| compound | symmetry | system | method | remark | enthalpy of formation [eV/atom] | experiment |
|---|---|---|---|---|---|---|
| FeVO4 | Immm | - | PBEsol | doubtful: it includes the strain energy of another functional's geometry | -1.89 | FeVO4 (P-1): formation enthalpy = -277.72 kcal/mol, or -2.0072 eV/atom (298 K) |
| MoTiN₂ | P3̄m1, no. 164 | - | LDA | - | -1.40 | - |
| Zn2SSe | R3m | - | PBE+D3(BJ) | - | -0.76 | - |
| AlGa₄InSb₆ | P3m1, no. 156 | - | MACE-MPA-0 (machine-learned potential) | - | -0.15 | - |
| NiMnPO₅ | C2/c, no. 15 | - | PBE+U | - | -2.20 | - |
| W₃SeO₁₂ | Pmm2, no. 25 | - | PBEsol | - | -1.67 | - |
| CrMoSr₂O₆ | P1̄, no. 2 | - | PBE+U | - | -2.73 | - |
| SnHfSe₄ | - | two-dimensional structure | PBEsol | - | -0.77 | - |
| BeMgS₄ | P2₁/c, no. 14 | - | PBE | - | -0.65 | - |
| Sc₂YP₃ | P4/mmm, no. 123 | - | PBEsol | doubtful: it includes the strain energy of another functional's geometry | -1.56 | - |
| ordered AlP₀.₇₅As₀.₂₅ | Amm2, no. 38 | - | rSCAN | - | -0.74 | - |
| NbWSe₄ | P6̄m2, no. 187 | - | rev-vdW-DF2 | - | -0.70 | - |
| Ti₂ZrPb₃O₉ | P4mm, no. 99 | - | MS2 | doubtful: it includes the strain energy of another functional's geometry | -2.38 | - |
| Al₆TaTi | Cmmm, no. 65 | - | r2SCAN | - | -0.41 | - |
| ordered Ge₀.₅Si₂Sn₀.₅C₂ | R3m, no. 160 | - | PET-MAD-S 1.6 (machine-learned potential) | doubtful: it includes the strain energy of another functional's geometry | -0.07 | - |
| In₄Ni₃Au | P3m1, no. 156 | - | PBE | doubtful: it includes the strain energy of another functional's geometry | 0.17 | - |
| YScInN3 | Cmmm | - | PBE | - | -1.05 | - |
| Pd3NiTe4 | R3m | - | rev-vdW-DF2 | - | -0.24 | - |
| NiTi₇Si₈ | Pm, no. 6 | - | PBE | - | -0.65 | - |
| Sc5GaN6 | C2/m | - | SevenNet-0+D3(BJ) (machine-learned potential) | - | -1.81 | - |
| Sn₂NiAg₅ | Pmm2, no. 25 | - | PBE | - | 0.02 | - |
| YScIn2N4 | R-3m | - | r2SCAN | - | -1.01 | - |
| β-nickel diarsenide | - | - | LDA | - | -0.32 | - |
| ordered Zn₀.₂₅Cd₀.₇₅S₀.₇₅Se₀.₂₅ | P1, no. 1 | ordered P1 structure with 42% unlike-atom pairs | PBEsol | - | -0.63 | - |
| strontium hydride | Fm3̄m, no. 225 | - | SevenNet-0 (machine-learned potential) | - | -0.61 | SrH2 (α, PbCl2 type, Pnma): formation enthalpy = -0.611 eV/atom (298 K) |
| BiAsO4 | I41/a | - | r2SCAN | doubtful: it includes the strain energy of another functional's geometry | -1.47 | BiAsO4 (phase not stated): formation enthalpy = -795.21 kJ/mol, or -1.3736 eV/atom (298.15 K) |
| VTiHf₂N₄ | P4mm, no. 99 | - | PBEsol | - | -1.73 | - |
| ReWSe₄ | P6̄m2, no. 187 | - | PET-OMat-S (machine-learned potential) | doubtful: it includes the strain energy of another functional's geometry | -0.32 | - |
| magnesium niobate | Cmmm, no. 65 | - | PBE | doubtful: it includes the strain energy of another functional's geometry | -2.61 | MgNb2O6 (Pbcn): formation enthalpy = -2576 kJ/mol, or -2.966 eV/atom (powder, DSC heat of reaction of MgO with Nb2O5) |
| ordered Sn₀.₂₅Si₀.₂₅Ge₀.₅ | P4̄m2, no. 115 | - | LAK | - | 0.10 | - |
| Sr2ZrNbO6 | P4/mmm | - | PBEsol | doubtful: it includes the strain energy of another functional's geometry | -3.26 | - |
| Hf₃C₂ | P6₃/mmc, no. 194 | - | r2SCAN | - | -0.90 | - |